ZrMoN₂ (zirconium molybdenum nitride) [P6̄m2, No. 187] by PBE => cell volume per atom 12.9 Å³/atom
Li₄AgF₅ (lithium silver fluoride) [R3̄m, No. 166], biaxial ε_∥ = +1%, (0001) plane by LDA => cell volume per atom 8.8 Å³/atom
tungsten trisulfide [P4/nmm, No. 129] by PET-OMAD-S (machine-learned potential) (remark: doubtful: it relaxed to a cell whose proportions differ from the given one's by over 8%) => cell volume per atom 28.5 Å³/atom
ordered InGa₀.₅Al₀.₅O₃ [Cm, No. 8], biaxial ε_∥ = +2%, (001) plane by PBEsol => cell volume per atom 11.9 Å³/atom
dolomite-type BaB₂TiO₆, under uniaxial strain of +3% in the [0001] direction by PBEsol => cell volume per atom 12.1 Å³/atom; vs lab value: unstrained BaB2TiO6 (R-3): volume = 11.92 Å³/atom (diffraction)
ordered GaP₀.₅As₀.₅ [P3m1, No. 156], biaxial ε_∥ = +0.8%, (0001) plane by PBEsol => cell volume per atom 21.6 Å³/atom
tungsten disulfide [P3̄m1, No. 164] by LDA => cell volume per atom 16.8 Å³/atom; vs lab value: WS2 (R3m): volume = 17.74 Å³/atom (diffraction)
lanthanum yttrium oxide [P3̄m1, No. 164], biaxial ε_∥ = +1%, (101̄0) plane by MACE-MPA-0 (machine-learned potential) => cell volume per atom 15.3 Å³/atom
cubic KCdF3 [Pm-3m] by PBE => cell volume per atom 17.8 Å³/atom; vs lab value: KCdF3 (Pnma): volume = 16.13 Å³/atom (diffraction)
TaSiC₂ [P6₃mc, No. 186] by revPBE => cell volume per atom 12.6 Å³/atom
TiSi₄C₅ [P3m1, No. 156] by PBEsol => cell volume per atom 10.8 Å³/atom
Ba4GdAs2P2 [Cmce] by PBE+U => cell volume per atom 32.0 Å³/atom
lanthanum aluminate [P3m1, No. 156] by PBEsol => cell volume per atom 13.1 Å³/atom; vs lab value: LaAlO3 (Pm-3m): volume = 11.08 Å³/atom (diffraction)
RuNb₃CN₂ [I4mm, No. 107], under an applied pressure of 4 GPa by PBE => cell volume per atom 11.7 Å³/atom
Ta₂NbMoC₄ (tantalum niobium molybdenum carbide) [Cm, No. 8], biaxial ε_∥ = +2.4%, (001) plane by PBE => cell volume per atom 11.4 Å³/atom
rutile tungsten dioxide [P4₂/mnm, No. 136] by PBE => cell volume per atom 11.1 Å³/atom; vs lab value: WO2 (P21/c): volume = 11.09 Å³/atom (diffraction)
PbHgSe₂ (lead mercury selenide) [R3m, No. 160] by PBE+D3 => cell volume per atom 32.3 Å³/atom
silica [Cmcm, No. 63], biaxial ε_∥ = +1%, (100) plane by non-SCC DFTB (tight binding) => cell volume per atom 17.7 Å³/atom; vs lab value: unstrained SiO2 (P3121): volume = 12.56 Å³/atom (diffraction)
Ge₃C [P4̄m2, No. 115], biaxial ε_∥ = -1.2%, (110) plane by PBEsol => cell volume per atom 16.6 Å³/atom
Tb₁₁Ni₄In₉ intermetallic [Cmmm, No. 65] by PBE => cell volume per atom 24.0 Å³/atom
Co₃PdSi₄ (cobalt palladium silicide) [R3, No. 146] by GFN1-xTB (tight binding) => cell volume per atom 12.3 Å³/atom
Sn₂Si (tin silicide) [Imm2, No. 44], under an applied pressure of 4 GPa by GFN1-xTB (tight binding) => cell volume per atom 27.3 Å³/atom
Mn₂PdNi₅ intermetallic [Pmmm, No. 47] by PET-OMat-S (machine-learned potential) => cell volume per atom 11.9 Å³/atom
CsMnHfF₇ (cesium manganese hafnium fluoride) [Cmcm, No. 63] by PBE+U => cell volume per atom 16.3 Å³/atom
TiZnCO [R3m, No. 160], biaxial ε_∥ = +1.5%, (101̄0) plane by PBE => cell volume per atom 13.1 Å³/atom
gold dioxide [Cmcm, No. 63] by LDA (remark: doubtful: it relaxed to a cell whose proportions differ from the given one's by over 8%) => cell volume per atom 11.6 Å³/atom
theta-alumina, under an applied pressure of 5 GPa by PBEsol => cell volume per atom 9.3 Å³/atom; vs lab value: Al2O3 (C2/m) at ambient pressure: volume = 9.37 Å³/atom (diffraction)
LaOs₃Sn₂ intermetallic [P6/mmm, No. 191] by PET-OMat-S (machine-learned potential) => cell volume per atom 20.4 Å³/atom
HfSSe [P3m1] by MACE-MPA-0+D3(BJ) (machine-learned potential) => cell volume per atom 22.7 Å³/atom
Al2PAs [P3m1] by PBE => cell volume per atom 22.2 Å³/atom
RuFe₃Si₄ (ruthenium iron silicide) [R3, No. 146], biaxial ε_∥ = +1%, (0001) plane by PBEsol => cell volume per atom 11.4 Å³/atom
CrMoN₂ (chromium molybdenum nitride) [P3̄m1, No. 164], ordered P3̄m1 structure with 25% unlike-atom pairs by MACE-MPA-0 (machine-learned potential) (remark: doubtful: the cells may differ in a second way, such as a distortion that only some of them made, so their differences needn't come from the stated change) => cell volume per atom 9.3 Å³/atom